Simulation summary

| crystal | space group | method | volume [Å³/atom] | experiment |
|---|---|---|---|---|
| magnesite (MgCO3) | R-3c | hybrid DFT (HSE06) | 9.3 | volume 9.30 Å³/atom (diffraction) |
| AsCdNTh | P4/nmm | hybrid DFT (HSE06) | 20.4 | - |